First-principles data

We ran HSE06@PBE on ordered Hf$_{0.5}$Zr$_{0.5}$O$_{2}$(100) surface (space group Pmmn, orthorhombic) (3.6 Å thick) and found that its theoretical band gap is 5.50 eV.
When fluorite-type nickel disilicide(111) surface (9.3 Å thick) is calculated with DFT-PBE, the work function is 4.50 eV. In experiments on NiSi2 (Fm-3m), the work function is 5.03 eV.
When SnAg$_{2}$BaS$_{4}$(010) surface (space group I222, orthorhombic) (10.7 Å thick) is calculated with HSEsol, the electron affinity is 3.89 eV.
When neutral Sc on the Y site (Sc$_\text{Y}$) (site 3 of 3) in ScYN$_{2}$ (space group Cm, monoclinic) (36 atoms/cell) is calculated with DFT-PBEsol, the mean outward shift of the defect site's first shell of neighbours is -0.068 Å and the largest shift of a host atom is 0.079 Å.
We ran MACE-MPA-0+D3(BJ) (machine-learned potential) on ordered Sn$_{0.75}$Ge$_{0.25}$O$_{2}$ (space group I-42m, tetragonal) and found that its formation energy is -1.81 eV/atom.
We ran DFT-r2SCAN on a thin (111)-oriented layer of indium metal (around 8 angstroms thick, outermost indium swapped out for niobium) and found that its work function is 4.01 eV.
We ran DFT-PBEsol on a neutral Sb-on-Al antisite in AlSb (space group F-43m) (32-atom cell) and found that its mean outward shift of the defect site's first shell of neighbours is 0.263 Å and its largest shift of a host atom is 0.263 Å.
When a neutral P monovacancy (V$_\text{P}$) in SnCdPAs (space group R3m, rhombohedral) (28 atoms/cell) is calculated with DFT (LDA), the density of states within about 0.4 eV of the Fermi level is 0.303 states/eV per atom.
When tungsten diphosphide(100) surface (space group C2/m, monoclinic) (7.4 Å thick) is calculated with DFT-PBE (remark: doubtful: it includes the strain energy of another functional's geometry), the surface energy is 1.58 J/m2.
When copper monoxide (space group P4$_{2}$/mmc, tetragonal) is calculated with DFT-PBE, the lattice constant a is 2.945 Å, the lattice constant c is 5.160 Å, the density is 5.904 g/cm³, the mean distance to the nearest neighbour is 1.958 Å and the shortest distance between two atoms is 1.958 Å. Measurements on CuO (tenorite, C2/c) find a density of 6.5 g/cm³.
We ran RPBE+D3 on zinc-blende cadmium(II) telluride(110) surface (7.0 Å thick) and found that its ionization energy is 5.18 eV. In experiments on it, the ionisation energy is 5.78 eV ((110) face).
When a neutral Pd monovacancy (V$_\text{Pd}$) in PdPtSi$_{2}$ (space group P2$_{1}$/m, monoclinic) (32 atoms/cell) is calculated with DFT-PBE, the density of states within about 0.4 eV of the Fermi level is 0.255 states/eV per atom.